Computed values

Within PBEsol+DMFT, the (110) surface of RuAl8 (I4/mmm) (11.9 Å film) is found to have a calculated band gap of 0.00 eV.

Within DFT-HSE06, the (100) facet of monoclinic BaSr4Ca8 (C2/m) (12.6 Å thick) is found to have a calculated band gap of 0.00 eV.

Within DFT-HSE06, monoclinic MnCo2Bi3S6 (C2/m) is found to have a calculated band gap of 0.00 eV.

Within DFT-HSE06, the (11-20) surface of InAl3PAs3 (P3m1) (6.1 Å film) is found to have a calculated band gap of 1.64 eV.

The (001) facet of monoclinic BaMoO4 (P21/m) (7.5 Å thick) was studied in DFT-HSE06, where its calculated band gap equals 5.95 eV. When bulk BaMoO4 (I41/a) is measured, the band gap is 4.43 eV (Urbach fit of absorption edge).

Al5As2P2Sb (Imm2) was studied in DFT-HSE06, where its calculated band gap equals 1.41 eV.

Within HSE06+D3(BJ), a two-dimensional (2D) nanosheet of monoclinic HfSn2S4Se2 (C2/m) (1-layer slab) is found to have a calculated band gap of 1.29 eV.

orthorhombic SnS2 (Cmc21) was studied in HSE06+D3(BJ), where its calculated band gap equals 2.17 eV. In experiments on SnS2 (CdI2 type, berndtite, P-3m1), the band gap is 2.2 eV.

Within HISS+SOC, HfNi2Cu (I4/mmm) is found to have a calculated band gap of 0.00 eV.

The (10-10) facet of rhombohedral Au2AgZn (R-3m) (8.4 Å thick) was studied in DFT-HSE06, where its calculated band gap equals 0.00 eV.

The (10-10) facet of hexagonal KCoCl3 (P63/mmc) (17.7 Å thick) was studied in DFT-r2SCAN, where its calculated band gap equals 1.48 eV.

The (11-20) facet of trigonal InAl3As2Sb2 (P3m1) (8.5 Å thick) was studied in optB88-vdW, where its calculated band gap equals 1.23 eV.

The (010) facet of orthorhombic Th2Al2C3 (Pnnm) (11.5 Å thick) was studied in DFT-HSE06, where its calculated band gap equals 0.00 eV.

Within rev-vdW-DF2, a two-dimensional (2D) nanosheet of rhombohedral GeSb2Se4 (R3m) (1-layer slab) (remark: doubtful: the gap is so narrow that the bands may be crossed or inverted) is found to have a calculated band gap of 0.07 eV.

A two-dimensional (2D) nanosheet of trigonal Li2PtBr6 (P-31m) (1-layer slab) was studied in r²SCAN+D3(BJ), where its calculated band gap equals 2.29 eV.

Within DFT-PBEsol, the (110) surface of VRuGa (I4mm) (10.6 Å film) is found to have a calculated band gap of 0.00 eV.

TmAuSn (F-43m) was studied in LDA (VWN), where its calculated band gap equals 0.00 eV.

The (11-20) surface of Al2PSb (R3m) (4.1 Å film) was studied in DFT (LDA), where its calculated band gap equals 1.77 eV.

Within HISS+SOC, a (110)-cut slab of ordered AlP0.5As0.5 (thickness t ≈ 8 Å) is found to have a calculated band gap of 2.20 eV.

The (100) facet of tetragonal Ir2CoNi (I-4m2) (5.4 Å thick) was studied in DFT-HSE06, where its calculated band gap equals 0.00 eV.

The (110) facet of orthorhombic SrSn2Te3 (Pmc21) (12.1 Å thick) was studied in DFT-HSE06, where its calculated band gap equals 1.49 eV.

The (010) facet of monoclinic K3LaF6 (C2/m) (13.3 Å thick) was studied in DFT-HSE06, where its calculated band gap equals 7.15 eV.

The (110) surface of B2 ScIr (Pm-3m) (9.0 Å film) was studied in HISS, where its calculated band gap equals 0.00 eV.

The (001) surface of BaH4O2Br2 (C2/c) (7.6 Å film) was studied in r²SCAN+D3(BJ)-ATM, where its calculated band gap equals 5.19 eV.